crystal  symmetry  case  method  result  lab value
Rb2S  Fm-3m  on the lattice of K2S  DFT-LDA  bulk modulus B_0 40 GPa  -
Pb5ZnS4Se2  C2/m  -  DFT (PBE)  cell volume per atom 27.5 Å^3/atom  -
MoVS4  P-6m2  -1.2% biaxial strain in the (0001) plane  optB88-vdW  calculated electronic band gap 0.00 eV  -
cubic perovskite lanthanum aluminate  -  ε_biax = -0.75% in the (001) plane  HSE06@PBE  calculated E_g (direct) 5.240 eV  unstrained LaAlO3 (perovskite, R-3c): band gap = 5.6 eV
Mn2P  P-62m  -  DFT (PBEsol)  electronic density of states near the Fermi level (within about 0.2 eV) 0.901 states/eV per atom; spin polarization near E_F 52.52 %; maximum atom-resolved spin moment 2.633 μ_B  ordered moment = 0.02 μB (hexagonal, for Mn, 4.2 K, Mn I site)
HfO2  P42/nmc  +1.5% uniaxial strain along [001]  DFT (PBEsol)  cell volume per atom 10.9 Å^3/atom  unstrained HfO2 (P21/c): volume = 11.53 Å³/atom (diffraction)
LaAuGa3  I-4m2, tetragonal  -  LAK  electronic density of states near the Fermi level (within about 0.2 eV) 0.233 states/eV per atom  -
ordered Mg0.5Zn0.5Br2  Cmmm, orthorhombic  -  DFT (PBE)  ΔE_f -1.17 eV per atom  -
YInGaN3  C2/m, monoclinic  -  DFT (PBEsol)  hole eff. mass (directional harmonic avg.) 0.658 m0  -
Ga6N5P  P3m1, trigonal  -  DFT-LDA  electronic density of states near the Fermi level (within about 0.4 eV) 0.050 states/eV per atom  -
ScGaAl2N4  Cm  -  DFT (PBEsol)  cell volume per atom 11.6 Å^3/atom  -
Co  Fm-3m  -  DFT (PBEsol)  net spin moment 1.62 μB per atom  saturation moment per atom = 1.7 μB (fcc, bulk phase value)